Within r2SCAN, K2NiF4-type AgCs₂F₄ (I4/mmm) is found to have a saturation magnetic polarisation Js of 0.080 T and a spin polarization at the Fermi level of -96 %. Experiment gives AgCs2F4 (K2NiF4-type layered perovskite, Cmce) a saturation moment per atom of 0.1143 μB (powder, 5 K, field-magnetization scan).

Within r2SCAN, orthorhombic LaSrSi₂ (Amm2) is found to have a saturation magnetic polarisation Js of 0.067 T and a spin polarization at the Fermi level of 6 %.

Within r2SCAN+rVV10, Cs3AcU2Se6 (C2/m) is found to have a saturation magnetic polarisation Js of 0.16 T.

hexagonal RuFe₃Zr₂ (P6₃/mmc) was studied in r2SCAN, where its saturation magnetic polarisation Js equals 0.78 T and its spin polarization at the Fermi level equals -16 %.

Within r2SCAN+U, triclinic MoInMg₂O₆ (P1) is found to have a saturation magnetic polarisation Js of 0.10 T.

Within r2SCAN+U, rhombohedral Cr₂P₃O₁₂ (R-3c) is found to have a saturation magnetic polarisation Js of 0.16 T and a spin polarization at the Fermi level of 100 %.

Within r2SCAN, tetragonal Mn₂WV (P4/mmm) is found to have a saturation magnetic polarisation Js of 0.37 T and a spin polarization at the Fermi level of 48 %.

triclinic Fe₃Co₅Ca₄Sr₄O₂₄ (P1) was studied in r2SCAN+U, where its saturation magnetic polarisation Js equals 0.71 T and its spin polarization at the Fermi level equals 100 %.